Calculated properties

compound; symmetry; case; theory; remark; result; lab value
Ta3NbAl12; Im-3m; -; DFT-r2SCAN; -; "reflectance at 589 nm 62.34 %; refractive index at 589 nm 1.471; extinction coefficient at 589 nm 3.086; refractive index at 193 nm 1.719; extinction coefficient at 193 nm 3.087"; -
AgGaS2; R-3m; +1.5% shear strain between [11-20] and [1-100]; DFT-PBEsol; doubtful; mean electron effective mass 0.30 m_e; -
TiSSe; I2₁2₁2₁; uniaxial strain ∥ [010]: +2%, transverse dimensions constant; DFT-PBEsol; -; "mean distance to the nearest neighbour 2.303 Å; shortest distance from Ti to its first shell of neighbours 2.261 Å; longest distance from Ti to its first shell of neighbours 2.388 Å"; -
Ti₄SnSiC₂; P6̄m2; uniaxial strain ε = +1% along [112̄0]; DFT-PBEsol; -; "density of states within about 0.2 eV of the Fermi level 0.402 states/eV per atom; energy relative to the unstrained cell 0.967 meV/atom; uniaxial stress, positive in tension 2.433 GPa"; -
Fe₃Co₆Ni₂Pd₄; Cm; Cm ordered phase, 33% dissimilar pairs; DFT-HSE06; doubtful: it includes the strain energy of another functional's geometry; formation energy -0.09 eV/atom; -
Cu₂ZnZrSe₄; C2; -; DFT-HSE06; -; calculated band gap 1.84 eV; -
orthorhombic perovskite magnesium titanate; -; -; DFT-PBEsol; -; volume 9.8 Å³/atom; MgTiO3 (R-3): volume = 10.25 Å³/atom (diffraction)
Cs₃RbS₂; P4̄m2; -; DFT-PBEsol; -; bulk modulus 16 GPa; -
iron monoboride (FeB); Cmcm; uniaxial strain ε = +1.5% along [010]; CHGNet 0.3.0 (machine-learned potential); -; volume 8.0 Å³/atom; unstrained FeB (Pnma): volume = 8.23 Å³/atom (300 K, diffraction)
Hf₂Ti₂Ge₃; C2/m; -; DFT-r2SCAN; -; formation energy -0.50 eV/atom; -
AgTlMnTe₂; F222; at 0.5 GPa; DFT-r2SCAN; -; largest spin moment on one atom 4.265 μB; -
Zn₈SeTe₇; Pmm2; -; PET-OMat-S+D3(BJ) (machine-learned potential); -; volume 27.5 Å³/atom; -
LiLa₂FeO₆; R3̄; uniaxial strain ε = +1.5% along [0001]; WC; not the ground state; net magnetic moment 0.30 μB/atom; -
Ba3Fe2PbO9; P-3m1; -; SevenNet-l3i5 (machine-learned potential); "not the ground state; without LO-TO splitting"; highest zone-center phonon frequency 507 cm-1; -
Mo₃Rh₂Ni; P6̄m2; -; DFT-r2SCAN; -; bulk modulus 267 GPa; -
V₅Cu; P4/mmm; -; DFT-HSE06; -; density of states within about 0.2 eV of the Fermi level 0.940 states/eV per atom; -
Sr₂CaGa₂P₄; P1; uniaxial strain ε = +0.5% along [100]; DFT-PBEsol; -; volume 23.5 Å³/atom; -
B2 cadmium oxide; -; at 12 GPa; PET-OMAD-S (machine-learned potential); -; volume 11.2 Å³/atom; CdO (Fm-3m) at ambient pressure: volume = 12.94 Å³/atom (diffraction)
Ba₂LiAg₃In₄; P4̄m2; -; SCAN; -; calculated band gap 0.00 eV; -
gadolinium pyrosilicate (Gd₂Si₂O₇); C2/m; -; DFT-PBEsol; -; "shear modulus (Hill average) 52.45 GPa; Young's modulus (Hill average) 139.6 GPa; largest spin moment on one atom 6.789 μB; Poisson's ratio (Hill average) 0.331; longitudinal speed of sound in a polycrystal 6.161 km/s; transverse speed of sound in a polycrystal 3.100 km/s"; -
Y2AuCu; Pmc21; -; PET-MAD-S 1.6 (machine-learned potential); -; "shear modulus (Hill average) 27.68 GPa; Young's modulus (Hill average) 73.94 GPa; Poisson's ratio (Hill average) 0.336; longitudinal speed of sound in a polycrystal 3.746 km/s; transverse speed of sound in a polycrystal 1.863 km/s; elastic Debye temperature 219.4 K"; -
MgCdHg₂Se₄; Amm2; -; DFT-HSE06; -; calculated band gap 1.04 eV; -
SrRu₂O₆; P6₃/mcm; -; DFT-r2SCAN; -; "elastic constant C44 30.75 GPa; Poisson's ratio (Hill average) 0.347; longitudinal speed of sound in a polycrystal 5.422 km/s; transverse speed of sound in a polycrystal 2.627 km/s; elastic Debye temperature 367.1 K"; -
C₈H₈Br₄; P2₁/c; at 0.5 GPa; rVV10; -; calculated smallest direct gap 2.961 eV; -